With DFT-r2SCAN, we obtain for the (113) surface of Ca2 Cu6 Ge6 Tm1 in #69 a specific surface energy of 1.12 J m-2.
Calculations on the (201) surface of Cu1 Pd6 Zn2 in #136 with DFT-r2SCAN yield a specific surface energy of 1.63 J m-2.
Calculations on a neutral O-site vacancy (V_O) in Al2 Hf1 O5 in #63 (oxygen chemical potential at its upper limit) with DFT-r2SCAN yield a formation enthalpy of 6.48 eV.
With a search for hops corrected in HSE06 (with a learned potential, which alone relaxed some or all structures), we obtain for Bi1 Br6 Li3 in #12 (ion: Br, by: vacancy, directions: 1) a HSE06 migration energy for vacancy-mediated Br diffusion along the most favorable pathway of 0.316 eV.
With DFT-r2SCAN, we obtain for In4 Te3 in #58 (without spin polarization) a formation enthalpy of -0.40 eV/atom. As measured, In4 Te3 (Pnnm) has a formation enthalpy of -0.3487 eV/atom (powder, 298.15 K, bomb calorimetry of the reaction with Te to InTe).
With G0W0 from HSE06 with spin-orbit coupling, we obtain for As2 In3 Li1 S2 in #115 (start: HSE06) a calculated band gap of 1.43 eV.
Calculations on Mg2Si in Fm-3m with DFT-r2SCAN yield a theoretical density of 2.01 g/cc, a formation energy ΔEcp relative to the most competing phases of -85 meV/atom and a cohesive energy of 2.90 eV/atom. Experimentally, it has a density of 2 g/cm³ (300 K, X-ray).
With an optimally tuned hybrid (PBE-based, with a spin-orbit correction), we obtain for O9 Ta3 Y1 in #4 a calculated Eg,dir − Eg,fund (OT hybrid functional) of 0.16 eV.
With r²SCAN+rVV10, we obtain for SnSbTe3 in R3m a bulk modulus K of 32 GPa.
Calculations on the (102) surface of Be2 Cu1 Ga1 S4 in #82 with HSE06, as a correction to r²SCAN+rVV10 yield an ionization energy (HSE06) of 6.45 eV and a depth of the HSE06 conduction band edge below the vacuum level at the most stable surface of 3.05 eV.
With r²SCAN+rVV10, we obtain for Sc3 Si1 Te2 in #12 an elongation of the Wulff shape of 1, an ECS flatness of 1.001, a dominant facet family's share of the equilibrium crystal shape (ECS) area of 66 %, a Wulff-shape surface energy Σγ_hkl A_hkl/ΣA_hkl of 0.73 J m-2, a formation energy at a particle size of 5 nm of -1.055 eV/atom and an equilibrium morphology sphericity of 0.81.
With DFT-HSE06, we obtain for AgZn2GaS4 in I-42m a calculated minimum direct band gap of 2.65 eV, a bandgap calculated with spin–orbit coupling (SOC) of 2.65 eV, a theoretical density of 4.35 g/cc and a formation energy ΔEcp relative to the most competing phases of 8 meV/atom.
Calculations on Al3 Ni1 Sc3 Si2 in #189 with DFT-r2SCAN yield a G of 85 GPa and a modulus of elasticity in tension of 205 GPa.
With derived from HSE06, and from the study of doping limits (r²SCAN, against HSE06's band edges), we obtain for In1 P1 an energy difference between the n-type and p-type doping limits of 2.73 eV.
With RPBE, we obtain for the (001) surface of Ca2 Ga4 La1 in #71 a ΔE_N (RPBE) of -0.09 eV.
With r²SCAN+U, we obtain for Ba7 Cu24 O32 Sr1 in #69 a G of 41 GPa and a modulus of elasticity in tension of 108 GPa.
Calculations on Ti4TaIr3 in Im-3m with DFT-r2SCAN yield a formation enthalpy of -0.78 eV/atom.
With the study of doping limits (r²SCAN, against HSE06's band edges), we obtain for CuAlTeSe in Cc an n-type doping limit below the conduction band minimum of 1.19 eV and a p-type dopability limit above the valence band edge of -0.12 eV.
Calculations on Ni1 Se4 Ta2 in #164 (scheme: MBD-FI, parts: layers) with HSE06+MBD-FI (on r²SCAN+rVV10's structures) yield a HSE06+MBD-FI exfoliation energy of 22.4 meV/Å^2.
With DFT-r2SCAN, we obtain for the (001) surface of Cd1 Pd2 Pt1 in #65 a specific surface energy of 1.53 J m-2.
Calculations on the (211) surface of Mn in #213 with DFT-r2SCAN yield a specific surface energy of 1.84 J m-2.
Calculations on 12R-Ba4ZrRu3O12 with DFT-r2SCAN (remark: the magnetic order is undecided) yield a maximum local magnetic moment of 1.11 μ_B and a net magnetization of 0.00 T.
Calculations on Cd1 Mg2 Y3 in #164 with DFT-r2SCAN yield a total magnetic moment per atom of 0.00 μB per atom.
With DFT-r2SCAN, we obtain for rock-salt LiH a calculated minimum direct band gap of 3.63 eV.
With DFT-r2SCAN, we obtain for Al16 Au1 O40 Ti7 in #42 a mean atomic volume of 10.2 Å3/atom.
With DFT-r2SCAN, we obtain for chalcopyrite AgGaSe2 in #122 a theoretical density of 5.60 g/cc, a formation energy ΔEcp relative to the most competing phases of -39 meV/atom and a cohesive energy of 3.23 eV/atom. Measurements on it find a density of 5.7 g/cm³ (chalcopyrite, 298 K) and a cohesive energy of 3.651 eV per atom (mass spectrometry).
Calculations on La3PdCu3 in Cmcm with DFT-r2SCAN yield a formation enthalpy of -0.32 eV/atom.
With r²SCAN+rVV10, we obtain for the (310) surface of Mg2 S2 Se1 Zn1 in #36 a specific surface energy of 0.63 J m-2.
Calculations on interstitial C (C_i) in coesite (SiO2) in #15 with r²SCAN, against HSE06's band edges yield a donor energy level below the bottom of the conduction band of 5.10 eV, an acceptor level above the VBM of 4.92 eV and a depth of the deepest CTL from the closest band edge of 2.79 eV.
Calculations on Gd3 O6 Y1 in #148 with DFT-HSE06 yield a formation enthalpy of -3.58 eV/atom.
Calculations on Ba1 In3 Mg9 in #12 with DFT-r2SCAN yield a theoretical density of 3.59 g/cc, a formation energy ΔEcp relative to the most competing phases of 31 meV/atom, a cohesive energy of 2.06 eV/atom and a N(EF) of 0.34 per eV per atom.
Calculations on Hf1 N2 Th1 in #166 with DFT-r2SCAN yield a theoretical density of 12.96 g/cc, a formation energy ΔEcp relative to the most competing phases of 26 meV/atom, a cohesive energy of 7.29 eV/atom and a N(EF) of 0.26 per eV per atom.